First-principles data

## NaBiCl4 (space group C2/m)
DFT (LDA) results
remark: doubtful
mean electron mass: 0.82 m_e

## beta-Ge3N4
HSE06@PBE results
theoretical band gap: 3.1 eV

## LaAg2 (space group Imma), (110) surface, 6.0 Å film
r2SCAN+SOC results
density of states within about 0.2 eV of the Fermi level: 0.902 states/eV per atom

## In3GaSe4 (space group Cm), two-dimensional (2D) nanosheet, 1 layer thick
MACE-MPA-0+D3(BJ) (machine-learned potential) results
cleavage energy: 0.3 J/m2

## CoFe (space group Cmme), (010) surface, 7.9 Å film
PW91 results
remark: doubtful: it includes the strain energy of another functional's geometry
surface energy: 2.3 J/m2

## MnP-type NiSi (space group Pnma), (100) surface, 10.2 Å film
DFT-r2SCAN results
remark: doubtful: it includes the strain energy of another functional's geometry
surface energy: 2.3 J/m2

## Ba2ZrTiO6 (space group Fm-3m), neutral O vacancy, 30-atom cell
DFT-r2SCAN results
mean outward shift of the defect site's first shell of neighbours: 0.083 Å
largest shift of a host atom: 0.102 Å

## (001)-oriented HfGeO4 surface (space group I41/a), thickness t = 5.2 Å
DFT-PBEsol results
theoretical band gap: 3.4 eV

## NiRu3Al4 (space group Im-3m)
DFT-PBEsol results
shear modulus (Hill average): 112.6 GPa
Young's modulus (Hill average): 286.3 GPa
highest zone-centre vibration of the computed cell: 381.1 cm⁻¹
energy of mixing from RuAl and NiAl in the Pm-3m structure: -40.23 meV/atom
Poisson's ratio (Hill average): 0.271
longitudinal speed of sound in a polycrystal: 6.871 km/s

## (001)-oriented cotunnite-type ThS2 surface, thickness t = 8.6 Å
DFT-PBEsol results
theoretical band gap: 2.8 eV

## (11-20)-oriented CdHgTe2 surface (space group P3m1), thickness t = 4.6 Å
DFT-PBEsol results
mean distance to the nearest neighbour: 2.727 Å
distance between the film's outermost nuclei: 2.788 Å
shortest distance between two atoms: 2.722 Å

## matlockite-type SrFBr (space group P4/nmm), (100) surface, 10.5 Å film
DFT-PBEsol results
surface energy: 0.5 J/m2

## GeC2Si3N8 (space group Pm)
PBE+D2 results
remark: doubtful: it includes the strain energy of another functional's geometry
energy of mixing from Ge3Si3N8 and C3Si3N8 in the Pm structure: -39.09 meV/atom

## HfSSe (space group P3m1), neutral interstitial selenium (Se_i), biaxially strained by +1.5% in the (0001) plane, cell of 27 atoms
HSEsol results
theoretical widest gap near the Fermi level: 1.418 eV
theoretical gap between filled and empty levels: 1.418 eV

## Pt7Au (space group Fm-3m), neutral platinum vacancy (V_Pt) (next to 12 Pt), cell size N_atoms = 32
DFT-r2SCAN results
density of states within about 0.4 eV of the Fermi level: 1.174 states/eV per atom

## (11-20)-oriented delafossite PdCoO2 surface, thickness t = 7.0 Å
DFT (LDA) results
surface energy: 2.0 J/m2

## GeCr2SiTe6 (space group R3)
DFT-r2SCAN results
net moment: 0.6 μB/atom

## (010)-oriented SiGe surface (space group Ama2), slab thickness 11.1 Å, H-passivated
DFT-PBEsol results
distance between the film's outermost nuclei other than H: 9.732 Å
shortest distance between two atoms other than H: 2.342 Å

## Co (space group Fd-3m)
DFT-PBE results
density of states within about 0.2 eV of the Fermi level: 1.117 states/eV per atom
spin polarisation near the Fermi level: -71.90 %
largest spin moment on one atom: 1.761 μB
measured: Co (phase not stated): ordered moment = 1.71 μB (for Co, net of 3d and 4s parts, neutron diffraction)

## CdSnSi2O7 (space group C2)
PBE0@PBE results
theoretical band gap: 5.4 eV

## (100)-oriented InGa4As5 surface (space group Imm2), thickness t = 8.3 Å
WC results
ionization energy: 5.0 eV

## GeP (space group C2/m)
PBE+D3(BJ) results
mean electron mass: 0.26 m_e

## PdTaNbS6 (space group Cm), two-dimensional (2D) nanosheet, 2 layers thick
rev-vdW-DF2 results
density of states within about 0.2 eV of the Fermi level: 0.158 states/eV per atom

## B20 CoGe (space group P213), Zn substituting for Ge, 1 in 16
DFT-PBEsol results
lattice constant a: 4.574 Å
mean distance from the doped site to its 13 nearest neighbours: 2.635 Å
change in volume per atom: -0.084 %

## H2ZnO2 (space group P-3m1), sheet, 4 layers
HSE06@PBE results
theoretical smallest direct gap: 4.309 eV

## (10-10)-oriented AuCu3Sn4 surface (space group P-3m1), thickness t = 10.8 Å
DFT-PBEsol results
mean distance to the nearest neighbour: 2.577 Å
distance between the film's outermost nuclei: 9.328 Å
shortest distance between two atoms: 2.461 Å

## Mo4Se3STe4, two-dimensional (2D) nanosheet
GLLB-SC results
mean electron mass: 0.62 m_e

## GaBSb2 (space group R3m)
DFT-PBEsol results
remark: doubtful
density of states within about 0.2 eV of the Fermi level: 0.066 states/eV per atom

## diamond cubic Si (space group Fd-3m)
DFT (LDA) results
volume: 20 Å³/atom
measured: volume = 20.02 Å³/atom (diffraction)

## (0001)-oriented Ti3N2 surface (space group R-3c), thickness t = 9.5 Å
WC results
work function: 4.3 eV

## TiMo7 (space group Cmmm)
DFT-r2SCAN results
density of states within about 0.4 eV of the Fermi level: 0.506 states/eV per atom

## (10-10)-oriented TiVC2 surface (space group R-3m), thickness t = 3.5 Å
DFT (LDA) results
remark: doubtful: it includes the strain energy of another functional's geometry
surface energy: 3.5 J/m2